Li substituting for Zn (Li$_{Zn}$) in LaZnSi (space group P$\bar{6}$m2, #187) (1-in-8 replacement) was studied in DFT (r2SCAN), where its substitution energy E$_{sub}$ equals 0.70 eV.

Within DFT (r2SCAN), a (010)-oriented film of Ba$_2$Ag$_2$Sn (approximately 13 Å thick, indexed in the ordered unit cell, with Zn on the outermost Ag sites) is found to have a work function of 2.64 eV.

Within DFT (PBEsol), neutral Sr on the Te site (Sr$_{Te}$) in SrGa$_2$Se$_2$Te$_2$ (space group Cccm, #66) (vs. pure elements, 28 atoms/cell) is found to have a ΔE$_f$ of 0.64 eV.

a Hf$_3$NiGe$_2$(001) slab (space group Pnma, #62) (10.2 Å thick film) was studied in DFT (r2SCAN), where its γ$_{surf}$ equals 1.93 J m-2.

TiNiAl$_2$ (space group P4/mmm, #123) was studied in MS1, where its DOS within ~0.2 eV of E$_F$ equals 0.452 states/eV per atom and its average v$_F$ equals 4.211 10⁵ m/s.

Within DFT (r2SCAN), Bi substituting for Se (site 4 of 4) in Pt3TeSSe4 (space group P3m1) (1 in 16) is found to have a DOS within ~0.4 eV of E$_F$ of 0.254 states/eV per atom.

a LaPtAuGa$_2$(110) slab (space group P4/nmm, #129) (8.7 Å thick film) was studied in hybrid DFT (HSE06), where its theoretical energy band gap equals 0.00 eV.

A (100)-oriented film of LaRhPdSbAs (approximately 9 Å thick, indexed in the ordered unit cell, with Cu on the outermost Rh sites) was studied in HSE03, where its work function equals 4.11 eV.

In substituting for Ge (In$_{Ge}$) (site 8 of 9) in Ge$_9$Si$_7$ (space group Cm, #8) (1-in-18 replacement) was studied in DFT (LDA) (remark: doubtful: it includes the strain energy of another functional's geometry), where its substitution energy E$_{sub}$ equals 0.79 eV.

Within r2SCAN+rVV10, a neutral Ge vacancy defect (Vac$_{Ge}$) (site 1 of 8) in Ge$_2$Si (space group Cm, #8) (Ge-rich limit, 72-atom supercell) (remark: doubtful: a label or description may not fit the structure that was computed) is found to have a ΔE$_f$ of 3.03 eV.

Within hybrid DFT (HSE06), a neutral O vacancy (site 4 of 4) in HZn2BO4 (space group P21) (32-atom cell, from the pure elements) (remark: doubtful: it includes the strain energy of another functional's geometry) is found to have a ΔE$_f$ of 5.30 eV.

Within PBEsol+DMFT, a neutral Zr vacancy in ZrMnRh2 (space group Fm-3m) (32-atom cell) is found to have a largest local d moment surviving at long times in the paramagnet of 4.061 μB and a max. instantaneous d moment of 4.149 μB.

Sb substituting for Bi (Sb$_{Bi}$) in La$_4$GeBiTe$_2$ (space group P2/m, #10) (1-in-4 replacement) was studied in hybrid DFT (HSE06), where its DOS within ~0.4 eV of E$_F$ equals 0.277 states/eV per atom.

Sn substituting for Ge in LaMnGe (space group P4/nmm) (1 in 8) was studied in DFT (r2SCAN), where its substitution energy E$_{sub}$ equals 0.31 eV.

an Au$_5$Ag$_4$(100) slab (space group I4/mmm, #139) (8.6 Å thick film) was studied in DFT (r2SCAN), where its mean distance to the closest neighbouring atom equals 2.820 Å, its height difference between the highest and lowest nuclei in the film equals 7.266 Å and its shortest interatomic distance equals 2.792 Å.

Ga$_6$P$_2$As$_3$Sb (space group Pm, #6) was studied in hybrid DFT (HSE06), where its theoretical maximum gap around the Fermi energy equals 1.123 eV and its theoretical E$_{LUMO}$ − E$_{HOMO}$ equals 1.123 eV.

Within DFT (r2SCAN), Cu substituting for Mn in MnGa12 (space group Im-3) (1 in 4) (remark: doubtful: two programs disagree under PBEsol) is found to have a total spin moment m$_s$ of the cell of 8.876 μB and a largest single-site spin moment (m$_{max}$) of 3.475 μB.

A neutral interstitial H atom (H$_{i}$) in magnesium monoxide (space group Ibam, #72) (Mg-rich limit, 48-atom supercell) was studied in hybrid DFT (HSE06) (remark: doubtful: it includes the strain energy of another functional's geometry), where its ΔE$_f$ equals 2.56 eV.

a Ca$_2$HfPbO$_6$(010) slab (space group P2$_1$/c, #14) (5.8 Å thick film) was studied in DFT (PBEsol), where its γ$_{surf}$ equals 1.13 J m-2.

Within DFT (r2SCAN), Al$_3$GaC$_3$ (space group Pm, #6) is found to have an average distance from Al to its 4 nearest neighbors of 2.057 Å and an average distance from Ga to its 4 nearest neighbors of 2.102 Å.

a BaSrZn$_2$SiSn(11$\bar{2}$0) slab (space group P3m1, #156) (4.4 Å thick film) was studied in DFT (r2SCAN), where its γ$_{surf}$ equals 0.74 J m-2.

Within HSEsol+SOC, an InGa$_3$PAs$_3$(11$\bar{2}$0) slab (space group R3m, #160) (10.1 Å thick film) (remark: doubtful: it includes the strain energy of another functional's geometry) is found to have a γ$_{surf}$ of 0.68 J m-2.

Within HISS+SOC, a zircon lutetium vanadate(100) slab (7.0 Å thick film) is found to have a theoretical energy band gap of 5.51 eV. In the lab, bulk LuVO4 (I41/amd) shows a band gap of 3.87 eV (luminescence excitation spectra).

Within HSEsol, a Mg$_2$Ru$_2$P(100) slab (space group P4/mbm, #127) (6.0 Å thick film) (remark: doubtful: it includes the strain energy of another functional's geometry) is found to have a γ$_{surf}$ of 2.05 J m-2.